Computed values

Within GGA-PBE, BNNiP [P-6m2] is found to have a N(E) within ~0.2 eV of EF of 0.528 states/eV per atom.

ClNbSb [P3m1] was studied in vdW-DF2, where its N(E) within ~0.2 eV of EF equals 0.750 states/eV per atom and its mean magnitude of the group velocity on the Fermi surface equals 3.394 10⁵ m/s.

CoIn5NiSn [P4mm] (at 1.5 GPa) was studied in GGA-PBEsol, where its N(E) within ~0.2 eV of EF equals 0.543 states/eV per atom, its spin polarisation of the electronic states near the Fermi level equals 4.11 % and its maximum local spin moment equals 0.542 μB.

Within r²SCAN, TiRu [P4/nmm] is found to have a N(E) within ~0.2 eV of EF of 0.777 states/eV per atom and a mean magnitude of the group velocity on the Fermi surface of 3.543 10⁵ m/s.

Within GGA-PBE, CoFe4Ni [Pm] (shear strain of +4.5% between the [100] and [010] directions) is found to have a N(E) within ~0.2 eV of EF of 0.893 states/eV per atom, a spin polarisation of the electronic states near the Fermi level of -40.37 % and a maximum local spin moment of 2.545 μB.

NdIr3B2 [P6/mmm] (+1.2% uniaxial strain along [11-20]) was studied in GGA-PBEsol, where its N(E) within ~0.2 eV of EF equals 1.325 states/eV per atom, its spin polarisation of the electronic states near the Fermi level equals 88.06 %, its maximum local spin moment equals 3.109 μB, its E_strain equals 1.886 meV per atom and its uniaxial normal stress (compression negative) equals 3.841 GPa.

tungsten carbide (WC) [Fm-3m] (biaxially strained by -0.5% in the (110) plane) was studied in GGA-PBEsol, where its N(E) within ~0.2 eV of EF equals 0.517 states/eV per atom, its E_strain equals 0.909 meV per atom and its average in-plane stress (σxx + σyy)/2 (tensile > 0) equals -3.195 GPa.

PtSe4Sn [P-3m1] (+1% strain applied along the [11-20] axis) was studied in PBE+D3(BJ), where its N(E) within ~0.2 eV of EF equals 0.176 states/eV per atom, its E_strain equals 0.677 meV per atom and its uniaxial normal stress (compression negative) equals 0.916 GPa.

δ2-molybdenum mononitride (biaxially strained by +2% in the (0001) plane) was studied in GGA-PBE, where its N(E) within ~0.2 eV of EF equals 0.483 states/eV per atom, its mean magnitude of the group velocity on the Fermi surface equals 6.733 10⁵ m/s, its E_strain equals 15.38 meV per atom and its average in-plane stress (σxx + σyy)/2 (tensile > 0) equals 11.56 GPa.

Within r²SCAN, ordered PdSi0.5Ge0.5 [P2_1] (-2% strain applied along the [010] axis) (remark: doubtful: it relaxed to a cell whose proportions differ from the given one's by over 8%) is found to have a N(E) within ~0.2 eV of EF of 0.266 states/eV per atom, an E_strain of 3.452 meV per atom and a uniaxial normal stress (compression negative) of -3.311 GPa.

Within revTPSS, D022 NbPd3 is found to have a N(E) within ~0.2 eV of EF of 0.458 states/eV per atom and a mean magnitude of the group velocity on the Fermi surface of 4.649 10⁵ m/s.

C3HfTa2 [P-3m1] was studied in revTPSS, where its N(E) within ~0.2 eV of EF equals 0.263 states/eV per atom.

Sn3SSe5 [P3m1] (on the lattice of Pt3SSe5) was studied in rev-vdW-DF2, where its N(E) within ~0.2 eV of EF equals 0.257 states/eV per atom.

Bh-ordered CoPt (at 8 GPa) was studied in DFT-LDA, where its N(E) within ~0.2 eV of EF equals 0.977 states/eV per atom, its mean magnitude of the group velocity on the Fermi surface equals 3.691 10⁵ m/s, its spin polarisation of the electronic states near the Fermi level equals -62.35 % and its maximum local spin moment equals 1.828 μB. Measurements on CoPt (P4/mmm) at ambient pressure find an ordered moment of 1.7 μB (powder, for Co, neutron diffraction).

Within TPSS, D03 Fe3Ga is found to have a N(E) within ~0.2 eV of EF of 0.888 states/eV per atom, a mean magnitude of the group velocity on the Fermi surface of 2.636 10⁵ m/s, a spin polarisation of the electronic states near the Fermi level of -44.42 % and a maximum local spin moment of 2.356 μB. Experiment gives it an ordered moment of 1.5 μB (for Fe, 298 K, site A).

Within DFT-LDA, Cd3SiS [P3m1] is found to have a N(E) within ~0.2 eV of EF of 0.391 states/eV per atom.

NbS2Se2W [P-6m2] (biaxially strained by -1% in the (0001) plane) was studied in LDA (VWN), where its N(E) within ~0.2 eV of EF equals 0.483 states/eV per atom.

Within GGA-PBEsol, rock-salt titanium carbide [Fm-3m] (-2% strain applied along the [001] axis) is found to have a N(E) within ~0.2 eV of EF of 0.148 states/eV per atom, an E_strain of 7.410 meV per atom and a uniaxial normal stress (compression negative) of -11.39 GPa.

CHfNTi [R3m] was studied in r²SCAN, where its N(E) within ~0.2 eV of EF equals 0.292 states/eV per atom and its mean magnitude of the group velocity on the Fermi surface equals 6.816 10⁵ m/s.

B2LuOs3 [P6/mmm] (+1.6% biaxial strain in (10-10), no Poisson relaxation) was studied in r²SCAN, where its N(E) within ~0.2 eV of EF equals 0.531 states/eV per atom, its E_strain equals 12.77 meV per atom and its average in-plane stress (σxx + σyy)/2 (tensile > 0) equals 9.332 GPa.

Within r²SCAN, GeIn2Li [F-43m] (remark: doubtful) is found to have a N(E) within ~0.2 eV of EF of 0.481 states/eV per atom and a mean magnitude of the group velocity on the Fermi surface of 8.334 10⁵ m/s.

Within GGA-PBEsol, CN4Nb4Ti [R3m] is found to have a N(E) within ~0.2 eV of EF of 0.443 states/eV per atom.

ordered Hf0.25Ti0.75Si [Pm] (biaxially strained by -1% in the (001) plane) was studied in DFT-LDA, where its N(E) within ~0.2 eV of EF equals 0.305 states/eV per atom.

MnRu [Pm-3m] was studied in r2SCAN+rVV10 (remark: doubtful), where its N(E) within ~0.2 eV of EF equals 0.494 states/eV per atom and its mean magnitude of the group velocity on the Fermi surface equals 6.049 10⁵ m/s.